{"compound": "intermetallic IrRu", "space_group": "R-3m, #166", "method": "DFT-PBEsol", "volume [Å³ per atom]": 14}
{"compound": "hexagonal WO3", "space_group": "P6/mmm, #191", "method": "PET-OMat-S (machine-learned potential)", "volume [Å³ per atom]": 16, "lab value": "volume 14.99 Å³/atom (diffraction)"}